Simulation summary

According to r²SCAN, Ba2ZnWO6 [Fm-3m] has an atomic volume of 13.4 Å³/atom. In experiments on it, the volume is 13.37 Å³/atom (diffraction).
According to r²SCAN, Pd5SiSn [P4/mmm] has an atomic volume of 15.7 Å³/atom.